First-principles data

stannite-type SnHgCu2Te4; r²SCAN+SOC; theoretical energy gap: 0.00 eV
zincblende CdSe [F-43m], uniaxially strained by +1.5% along [110]; r2SCAN meta-GGA; theoretical energy gap: 0.99 eV [experiment: unstrained CdSe (zincblende, F-43m): band gap = 1.7 eV (300 K)]
Cd2Ru [P4/mmm]; DFT-LDA; softest optical mode frequency at q = 0 (negative if unstable): 65.85 cm^-1
In3AlHg2Y6 [I4mm]; DFT (PBEsol); ΔEf: -0.55 eV/atom
ZrHfSe3Te [P3m1]; rev-vdW-DF2; softest optical mode frequency at q = 0 (negative if unstable): 21.34 cm^-1
LaBN2 [R-3m], under biaxial strain of -1.5% in the (10-10) plane; M08-HX; theoretical lowest direct bandgap: 6.582 eV
Fe5Hf [F-43m], at 7.5 gigapascals; DFT (PBEsol); net magnetization: 1.59 μ_B/atom
Cr2Pt [Fd-3m]; DFT (PBEsol); softest optical mode frequency at q = 0 (negative if unstable): 113.7 cm^-1
BeTe [P42/mnm]; HSE06 hybrid DFT (remark: doubtful: it includes the strain energy of another functional's geometry); ΔEf: -0.42 eV/atom
Sc4PAsBi2 [P2/m]; PET-OMat-S (machine-learned potential); volume: 23.2 Å³ per atom
MnNb2Hf [Immm]; r2SCAN meta-GGA; volume: 16.9 Å³ per atom
ScHfTaO6 [P42nm], +3% uniaxial strain along [100]; CAM-B3LYP; theoretical energy gap: 8.21 eV
Rh2Ru [P-3m1]; SCAN; volume: 13.5 Å³ per atom
NiLaSb [F-43m]; DFT (PBEsol); ΔEf: -0.87 eV/atom
Sb2O3 [P21/c], under biaxial strain of -2.4% in the (010) plane; PET-OMat-S+D3(BJ) (machine-learned potential); softest optical mode frequency at q = 0 (negative if unstable): 23.40 cm^-1
CuCoHf2 [Fm-3m]; DFT (PBEsol); mean density of states in a window of roughly ±0.2 eV centred on EF: 0.827 states/eV per atom; Fermi velocity averaged over the Fermi surface: 3.259 10⁵ m/s
PtBaSbGe2 [Fmm2]; DFT (PBEsol); volume: 23.0 Å³ per atom
LaPt5 [Cmmm]; DFT (PBEsol); volume: 18.2 Å³ per atom [experiment: LaPt5 (P6/mmm): volume = 18.42 Å³/atom (diffraction)]
GaBiO3 [Cm]; DFT-LDA; average electron effective mass: 0.37 mₑ
Mn3WMo2Nb3Ta3 [Imm2]; DFT-LDA (remark: doubtful: it includes the strain energy of another functional's geometry); E_mix (ref. TaNbMoMn and TaNbWMn, both F-43m): -0.359 meV atom⁻¹
Ti3MgC [Pm-3m]; DFT (PBEsol) (remark: without LO-TO splitting); highest optical phonon frequency at Γ: 654 cm^-1
Ca3PF3 [P21/m]; HSE06 hybrid DFT (remark: doubtful); directionally averaged hole effective mass (harmonic mean): 0.940 mₑ
Al2SeSCl2 [P-1]; r²SCAN+D3(BJ) (remark: doubtful); average electron effective mass: 0.47 mₑ
W3Ti2Ta [P4/mmm]; PET-OMat-S (machine-learned potential); elastic stiffness constant C44: 35.39 GPa; isotropic Poisson ratio (VRH): 0.418; polycrystalline longitudinal sound velocity: 4.133 km s⁻¹; vt (polycrystal): 1.552 km s⁻¹; Debye temperature from elastic constants: 206.4 K
SnZn2AuCa [I4mm], fixed CaAuZn2Ge cell; r²SCAN+SOC; theoretical energy gap: 0.00 eV
SnCdBa [P63/mmc]; HSE06 hybrid DFT (remark: without LO-TO splitting); highest optical phonon frequency at Γ: 152 cm^-1
Co2Nb [Fd-3m]; DFT (PBEsol); mean density of states in a window of roughly ±0.4 eV centred on EF: 1.519 states/eV per atom
Ga2MgS4 [P-42m]; DD-r²SCANH; theoretical energy gap: 3.93 eV
ZnBaTe2O7 [Ama2], under biaxial strain of -2% in the (001) plane; HSE06 hybrid DFT; volume: 13.9 Å³ per atom [experiment: unstrained ZnBaTe2O7 (Ama2): volume = 14.12 Å³/atom (296 K, diffraction)]
Al2BaSe4 [I4/m]; DFT-LDA; theoretical lowest direct bandgap: 2.668 eV
Rh3Pt3Au2Zn4 [I4/mmm]; r2SCAN meta-GGA; mean density of states in a window of roughly ±0.4 eV centred on EF: 0.635 states/eV per atom
AgPd2Sr2 [Immm]; HSE06 hybrid DFT; mean density of states in a window of roughly ±0.2 eV centred on EF: 0.270 states/eV per atom; G_Hill: 20.30 GPa; isotropic Young's modulus in the Voigt–Reuss–Hill (VRH) scheme: 53.92 GPa; isotropic Poisson ratio (VRH): 0.328; polycrystalline longitudinal sound velocity: 3.466 km s⁻¹; vt (polycrystal): 1.754 km s⁻¹